## Pd3B in Pnma
PBEsol results
lattice parameter a: 5.456 angstrom
unit-cell parameter b: 7.541 angstrom
lattice parameter c: 4.827 angstrom
crystallographic density Dx: 11.04 g cm⁻³
mean nearest-neighbor separation: 2.149 angstrom
shortest interatomic distance: 2.141 angstrom
lab value: a = 5.46, b = 7.56, c = 4.842 Å (diffraction, on the paper's own axes), density 10.925 g/cm³ (X-ray)

## Ge5Si7 in P3m1
PBEsol results
lattice parameter a: 3.900 angstrom
lattice parameter c: 19.31 angstrom

## GaIn3P2As2 in Cm
PBEsol results
lattice parameter a: 13.79 angstrom
unit-cell parameter b: 4.156 angstrom
lattice parameter c: 7.190 angstrom
crystallographic density Dx: 5.123 g cm⁻³
mean nearest-neighbor separation: 2.478 angstrom
β angle of the conventional unit cell: 99.92 degrees

## Nb2TaN3 in Cm, Hf_{Nb} defect (site 1 of 4), 1/12 substitution
PBE results
lattice parameter a: 10.76 angstrom
unit-cell parameter b: 2.915 angstrom
lattice parameter c: 8.741 angstrom
average nearest-neighbor distance at the 6-coordinate dopant site: 2.268 angstrom
change in average atomic volume: 0.445 %

## ordered Ta0.5Nb0.5C in P4/mmm
LDA results
lattice parameter a: 3.123 angstrom
lattice parameter c: 4.400 angstrom
crystallographic density Dx: 11.52 g cm⁻³
mean nearest-neighbor separation: 2.200 angstrom
shortest interatomic distance: 2.200 angstrom

## Ga2AlPAs2 in Imm2
PBE results
lattice parameter a: 4.005 angstrom
unit-cell parameter b: 12.01 angstrom
lattice parameter c: 5.658 angstrom
crystallographic density Dx: 4.236 g cm⁻³
mean nearest-neighbor separation: 2.423 angstrom
shortest interatomic distance: 2.394 angstrom

## ordered W0.75Mo0.25Si2 in P2/m, Hf_{W} defect (site 1 of 2), 1/6 substitution
PBEsol results
lattice parameter a: 4.558 angstrom
unit-cell parameter b: 4.552 angstrom
lattice parameter c: 7.882 angstrom
average nearest-neighbor distance at the 10-coordinate dopant site: 2.657 angstrom
change in average atomic volume: 2.012 %

## MgTe, (110)-oriented film, approximately 12 Å thick
PBEsol results
lattice parameter a: 4.176 angstrom
unit-cell parameter b: 5.906 angstrom
mean nearest-neighbor separation: 2.828 angstrom
z_max − z_min of the atomic positions: 10.84 angstrom